{"compound": "tetragonal KAlF4 (1 0 0)", "space_group": "I-4m2", "system": "14.6 Å thick film", "method": "r2SCAN+rVV10", "theoretical minimum direct energy gap [eV]": 7.350}
{"compound": "alpha-cristobalite GeO2", "space_group": "P41212", "system": "(100) surface, 9.9 Å film", "method": "HSE06@PBE", "theoretical minimum direct energy gap [eV]": 5.113, "experimental value": "bulk GeO2 (rutile, P42/mnm): band gap 4.68 eV (10 K, optical absorption)"}